Simulation summary

a Hf4AlP(100) slab (I422, tetragonal) (16.3 Å thick) was studied in r2SCAN+SOC (remark: doubtful: it includes the strain energy of another functional's geometry), where its surface energy equals 2.51 J/m2. a Ga5PAs3Sb(010) slab (Imm2, orthorhombic) (8.1 Å thick) was studied in GGA-PBEsol, where its electron affinity equals 4.06 eV. N_O (site 4 of 4) in scandium tantalate (P21, monoclinic) (x_N = 12.5%) was studied in GGA-PBEsol, where its net spin moment of the cell equals 1 μB and its largest spin moment on one atom equals 0.451 μB. Au_Cu in CaMgCu (P4/nmm, tetragonal) (x_Au = 12.5%) was studied in HSE06 hybrid DFT, where its density of states within about 0.4 eV of the Fermi level equals 0.473 states/eV per atom. In the lab, undoped Sr2SnO4 (Cmce) shows an optical gap of 4.6 eV (roughly, at an unstated temperature, by optical absorption). Pt_Sn in strontium orthostannate (P42/ncm, tetragonal) (1 of 4 replaced) was studied in r2SCAN0, where its calculated widest gap near the Fermi level equals 3.938 eV and its calculated gap between filled and empty levels equals 3.938 eV. Hf_Zr (13-fold site) in Co2Zr3Si4 (C2/m, monoclinic) (1 of 9 replaced) was studied in r2SCAN+SOC, where its substitution energy equals 0.12 eV. Al6P3As2Sb (Cm, monoclinic) was studied in DD-r2SCANH, where its calculated widest gap near the Fermi level equals 1.779 eV and its calculated gap between filled and empty levels equals 1.779 eV. Within HSE06 hybrid DFT, V_Ge (q = 0) (site 2 of 7) in Ge7Si3 (Cm, monoclinic) (30-atom cell, Si-rich growth conditions) (remark: doubtful: it includes the strain energy of another functional's geometry) is found to have a formation energy of 3.61 eV.